According to PET-MAD-S 1.6 (machine-learned potential), PbRbIClBr (space group Pmmm, No. 47) has a bulk modulus B$_{0}$ of 20 GPa.
Measurements on Al2SiO5 (P-1) find a = 7.12, b = 7.848, c = 5.574 Å (single crystal, single-crystal X-ray diffraction, on the paper's own axes) and a density of 3.675 g/cm³ (kyanite, X-ray density). At the GGA-PBE level, kyanite (Al$_{2}$SiO$_{5}$) (space group P$\bar{1}$, No. 2) shows a lattice parameter a of 5.654 Å, a cell length b of 7.228 Å, a cell length c of 7.963 Å, a crystallographic density D$_{x}$ of 3.513 g/cm^3, an average nearest-neighbor distance ⟨d$_{NN}$⟩ of 1.741 Å and a shortest interatomic distance involving Al of 1.841 Å.
At the GGA-PBEsol level, Nb$_{2}$Zr (space group Fd$\bar{3}$m, No. 227) (keeping the ZrV$_{2}$ lattice) shows a near-Fermi-level density of states (DOS, window half-width ≈ 0.2 eV) of 1.244 states/eV per atom.
When CrSi2 (P6422) is measured, the shear modulus is 153.3 GPa (single crystal), the Young's modulus is 354.6 GPa, the C11 is 372.2 GPa (single crystal), the C12 is 45.3 GPa (single crystal) and the C13 is 82.6 GPa (single crystal). According to r2SCAN+rVV10, C40 chromium disilicide has a Voigt–Reuss–Hill shear modulus of 178.8 GPa, an E$_{Hill}$ of 423.2 GPa, a C$_{11}$ of 461.5 GPa, a C$_{12}$ of 75.98 GPa and a C$_{13}$ of 116.2 GPa.